DFT (PBE) gives CaZrAg₂Pb₂ (P-62m) (pressurized to 4 GPa) a volume per atom of 23 A^3/atom. DFT (PBEsol) predicts that TiSi₃C₄ (P3m1) (+0.8% (0001) biaxial strain) has a volume per atom of 11 A^3/atom. As measured, unstrained LaAlO3 (R-3c) has a volume of 10.85 Å³/atom (diffraction). DFT-LDA gives rhombohedral perovskite LaAlO₃ (+1% (11-20) biaxial strain) a volume per atom of 11 A^3/atom. DFT (PBEsol) predicts that Cu2AsBr (P3m1) has a volume per atom of 20 A^3/atom. PET-OMat-S (machine-learned potential) predicts that AuIn₈Sb (C222) has a volume per atom of 28 A^3/atom. DFT-LDA gives AlBNP (P-6m2) a volume per atom of 12 A^3/atom. r2SCAN meta-GGA predicts that Mg₆CdZnO₈ (P2/m) (+1.5% (010) biaxial strain) has a volume per atom of 10 A^3/atom. DFT-LDA predicts that TaNbC (P3m1) (+1.5% (0001) biaxial strain) has a volume per atom of 14 A^3/atom. r2SCAN meta-GGA predicts that KLaTi₂O₆ (Pmm2) has a volume per atom of 12 A^3/atom. DFT (PBEsol) predicts that ScCu₂GaO₄ (P312) (-1.5% (0001) biaxial strain) has a volume per atom of 12 A^3/atom. rev-vdW-DF2 gives Pt4S2SeTe5 (P3m1) a volume per atom of 23 A^3/atom. DFT-LDA gives ScGaO₃ (P6₃/mmc) (-1.2% (11-20) biaxial strain) a volume per atom of 11 A^3/atom. MACE-MPA-0 (machine-learned potential) gives YScAlN₃ (C2/m) (ε_[001] = -1.2%, uniaxial) a volume per atom of 12 A^3/atom. PBE+D3(BJ) gives NbSbCl (P3m1) a volume per atom of 21 A^3/atom. Experimentally, AgNbO3 (Pbcm) has a volume of 12.15 Å³/atom (292 K, diffraction). DFT (PBE) predicts that AgNbO₃ (R-3) has a volume per atom of 14 A^3/atom. DFT (PBE) gives Nd₂Ni₁₇C₃ (R-3m) a volume per atom of 12 A^3/atom. Experimentally, PtAl2 (Fm-3m) has a volume of 17.20 Å³/atom (diffraction). r2SCAN meta-GGA predicts that PtAl₂ (I4/mmm) has a volume per atom of 15 A^3/atom. CHGNet 0.3.0 (machine-learned potential) predicts that FeNi₂ (I4/mmm) has a volume per atom of 11 A^3/atom. rev-vdW-DF2 gives MoSn₃Se₈ (P-3m1) a volume per atom of 26 A^3/atom. DFT (PBEsol) gives In₄NSb₃ (P-4m2) a volume per atom of 29 A^3/atom. EAM (force field) predicts that FeCo₆Pt (P4/mmm) (-1.5% (110) biaxial strain) has a volume per atom of 11 A^3/atom. SevenNet-0 (machine-learned potential) gives Si₂GeO₆ (C222) (+1% (100) biaxial strain) a volume per atom of 15 A^3/atom. MACE-MPA-0 (machine-learned potential) predicts that RhNiAl₂ (P4/mmm) (ε_[001] = +2.4%, uniaxial) has a volume per atom of 13 A^3/atom. DFT (PBE) gives RuIr₃O₈ (R-3) (+3% (11-20) biaxial strain) a volume per atom of 10 A^3/atom.